Computed values

[DFT-r2SCAN] monoclinic Nb3WO8 [P2/m]: cell parameter a = 4.956 Å, length of lattice vector b = 2.831 Å, lattice parameter c = 9.926 Å, ρ_calc = 7.042 g/cc, average nearest-neighbor distance ⟨d_NN⟩ = 1.994 Å, β (conventional cell) = 90.24 deg
[DFT-PBE] ScInO3 [R32], -4.5% biaxial strain in the (0001) plane: cell parameter a = 5.205 Å, lattice parameter c = 15.29 Å, ρ_calc = 5.769 g/cc, average nearest-neighbor distance ⟨d_NN⟩ = 2.071 Å, minimum distance from O to its nearest neighbors = 2.047 Å, longest O bond length in the first coordination shell = 2.259 Å
[DFT-PBEsol] hexagonal manganese bismuth (MnBi) [P63/mmc]: cell parameter a = 4.222 Å, lattice parameter c = 5.640 Å, ρ_calc = 10.07 g/cc, average nearest-neighbor distance ⟨d_NN⟩ = 2.816 Å; vs expt.: a = 4.3, c = 6.12 Å (NiAs type), density 8.8 g/cm³ (hexagonal)
[PBE+U] CaTlFeF6 [P-31c]: cell parameter a = 5.967 Å, lattice parameter c = 9.400 Å
[DFT-PBE] Au4Cu2Pd3Sb3 [P3m1]: cell parameter a = 4.289 Å, lattice parameter c = 15.86 Å, ρ_calc = 10.51 g/cc, average nearest-neighbor distance ⟨d_NN⟩ = 2.633 Å
[PBE+D3(BJ)] rhombohedral BiInSb2Se6 [R3m], at 2 GPa: cell parameter a = 4.010 Å, lattice parameter c = 54.55 Å, ρ_calc = 6.829 g/cc, average nearest-neighbor distance ⟨d_NN⟩ = 2.797 Å, Se-site bond distance averaged over the first neighbor shell = 2.864 Å
[DFT-PBEsol] hexagonal MgCdC12 [P6/mmm], at 15 GPa: cell parameter a = 4.253 Å, lattice parameter c = 8.473 Å, ρ_calc = 3.514 g/cc, average nearest-neighbor distance ⟨d_NN⟩ = 1.571 Å, minimum distance from Mg to its nearest neighbors = 2.270 Å, longest Mg bond length in the first coordination shell = 2.270 Å
[DFT-PBEsol] orthorhombic Nb2AlNi [Pmm2], at 8 GPa: cell parameter a = 2.743 Å, length of lattice vector b = 4.442 Å, lattice parameter c = 4.752 Å, ρ_calc = 7.785 g/cc, average nearest-neighbor distance ⟨d_NN⟩ = 2.668 Å
[DFT-r2SCAN] orthorhombic VWGe2Si2 [Amm2]: cell parameter a = 4.571 Å, length of lattice vector b = 4.575 Å, lattice parameter c = 7.977 Å, ρ_calc = 8.684 g/cc, average nearest-neighbor distance ⟨d_NN⟩ = 2.602 Å
[PBE+U] tetragonal Li2Gd2FeGa8 [I4/mmm]: cell parameter a = 4.250 Å, lattice parameter c = 26.09 Å
[PBE+U] orthorhombic yttrium cobaltite: cell parameter a = 5.465 Å, length of lattice vector b = 7.410 Å, lattice parameter c = 5.170 Å; vs expt.: a = 5.419, b = 7.366, c = 5.139 Å (300 K, neutron powder diffraction, on the paper's own axes)
[DFT-PBE] K6TaNbSe16 [C2], +1% biaxial strain in the (001) plane: cell parameter a = 13.56 Å, length of lattice vector b = 8.679 Å, lattice parameter c = 13.30 Å, ρ_calc = 3.828 g/cc, average nearest-neighbor distance ⟨d_NN⟩ = 2.653 Å, minimum distance from Nb to its nearest neighbors = 2.665 Å